Calculated properties

Formula; Space group; Case; Theory; Remark; Result; experimental value
VCoSi; Pnma; -; PBE; -; volume 12.1 Å³ per atom; volume 12.23 Å³/atom (293 K, diffraction)
aluminum gallium arsenide Al4Ga3As7; No. 160; [1-100]–[0001] shear strain: +0.75%; PBE; -; "hole mass (harmonic mean over directions) 0.149 m_e; energy relative to the unstrained cell 0.148 meV/atom; shear stress 0.269 GPa"; -
cadmium zinc selenide Cd2ZnSe3; No. 156; -; PBE; -; "shear modulus (Hill average) 17.29 GPa; Young's modulus (Hill average) 46.28 GPa; elastic constant C11 73.17 GPa; elastic constant C12 34.73 GPa; elastic constant C13 32.34 GPa"; -
marcasite-type RuP2; Pnnm; +3% uniaxial strain along [100], other dimensions held; LDA; -; mean electron effective mass 0.61 electron masses; -
hcp Cu; -; (0001) plane strained biaxially by +1%; PET-OMAD-S (machine-learned potential); -; "energy relative to the unstrained cell 2.064 meV/atom; mean in-plane stress, positive in tension 2.823 GPa"; -
intermetallic Re2Ag; No. 69; -; LAK; -; "density of states within about 0.2 eV of the Fermi level 0.551 states/eV per atom; mean Fermi velocity 7.118 10⁵ m/s"; -
orthorhombic NaTaO3; Pnma; -; PBE; doubtful; static dielectric constant 337.7; static permittivity 113.8 (polycrystal, microwave measurement at 3.52 GHz)
intermetallic CoTa2; No. 225; -; SCAN; -; volume 16.9 Å³ per atom; CoTa2 (I4/mcm): volume 15.49 Å³/atom (diffraction)
ordered In0.5Al1.5O3; No. 8; (100) plane strained biaxially by -2.25%; WC; -; hole mass (harmonic mean over directions) 3.073 m_e; -
β-SiC; -; -1.2% uniaxial deformation along [001]; LDA; -; computed band gap 1.15 eV; unstrained SiC (3C, F-43m): band gap 2.3 eV (indirect)
gallium aluminum phosphide GaAl2P3; No. 156; (0001) plane strained biaxially by -2.4%; LDA; -; "lattice constant a 3.741 Å; lattice constant c 9.514 Å; density 3.119 g/cm³; mean distance to the nearest neighbour 2.314 Å; shortest distance from Al to its first shell of neighbours 2.314 Å; longest distance from Al to its first shell of neighbours 2.349 Å"; -
NaLiNb2O6; R3; +1.6% biaxial strain in the (11-20) plane; PBE; -; "lattice constant c 14.24 Å; density 4.284 g/cm³; mean distance to the nearest neighbour 1.954 Å; shortest distance from Na to its first shell of neighbours 2.361 Å; longest distance from Na to its first shell of neighbours 2.558 Å; strain normal to the (11-20) plane -0.838 %"; -
CuPtSb; F-43m; -; LDA; -; bulk modulus 149 GPa; -
lead vanadium oxide PbV2O6; No. 62; [001]–[010] shear strain: +3.6%; PBEsol; -; "hole mass (harmonic mean over directions) 1.666 m_e; energy relative to the unstrained cell 2.220 meV/atom; shear stress 1.558 GPa"; -
ordered In0.5Ga0.25Al0.25N; No. 115; -; r2SCAN; -; lowest optical phonon at the zone centre (negative if imaginary) 99.06 cm⁻¹; -
RhIrO4; Cmmm; +0.8% uniaxial strain along [001]; PBEsol; -; volume 10.4 Å³ per atom; -
ordered NbW0.5Mo0.5S4; No. 187; -; r2SCAN+rVV10; doubtful; density of states within about 0.4 eV of the Fermi level 0.345 states/eV per atom; -
ordered Cu4Zn0.5Cd0.5O5; No. 166; -; PBE; -; volume 10.0 Å³ per atom; -
europium silver arsenide EuAgAs; No. 194; -; r2SCAN; doubtful: the cell isn't fully relaxed; "density of states within about 0.2 eV of the Fermi level 0.410 states/eV per atom; spin polarisation near the Fermi level 97.95 %; largest spin moment on one atom 6.548 μB"; -
hafnium zirconium sulfide HfZr2S6; No. 164; -; MACE-MPA-0 (machine-learned potential); -; volume 18.4 Å³ per atom; -
Au2CuSn3; P-3m1; +2% uniaxial strain along [1-100], other dimensions held; PBE; -; density of states within about 0.4 eV of the Fermi level 0.346 states/eV per atom; -
cesium potassium magnesium selenide CsKMgSe2; No. 115; -; PBEsol; -; "shear modulus (Hill average) 8.75 GPa; Young's modulus (Hill average) 23.54 GPa; elastic constant C11 34.46 GPa; elastic constant C12 22.44 GPa; elastic constant C13 17.32 GPa"; -
Sc3B5N8; No. 156; -; PBEsol; -; computed band gap 0.00 eV; -
barium chloride BaCl2; No. 164; -; r2SCAN+rVV10; doubtful: it includes the strain energy of another functional's geometry; energy relative to the Pnma structure 179.7 meV/atom; -
Zn2FeO3F; No. 167; -; PBE+U; -; formation energy -1.73 eV per atom; -
cadmium tantalum oxide CdTa2O6; No. 12; -; PBEsol; -; mean distance from the Ta site to its 4 nearest neighbours 1.915 Å; -
intermetallic W3Ag; No. 10; -; MACE-MPA-0 (machine-learned potential); -; "shear modulus (Hill average) 66.26 GPa; Young's modulus (Hill average) 181.3 GPa"; -
cubic SrF2; -; (110) plane strained biaxially by +0.8%; GW (G₀W₀@PBE); -; computed band gap 10.12 eV; -
ordered InGa0.5Al0.5O3; No. 146; -; MACE-MPA-0 (machine-learned potential); -; volume 11.2 Å³ per atom; -
BaPbOS; No. 160; -; LDA; -; computed band gap 1.76 eV; -
lanthanum lutetium oxide LaLuO3; No. 156; -; WC; -; hole mass (harmonic mean over directions) 1.153 m_e; -
scandium gallium aluminum nitride ScGa3Al2N6; No. 156; -; PBEsol; -; "density 4.707 g/cm³; mean distance to the nearest neighbour 1.935 Å; lattice constant a 3.201 Å; lattice constant c 15.59 Å; mean distance from the Sc site to its 4 nearest neighbours 2.038 Å"; -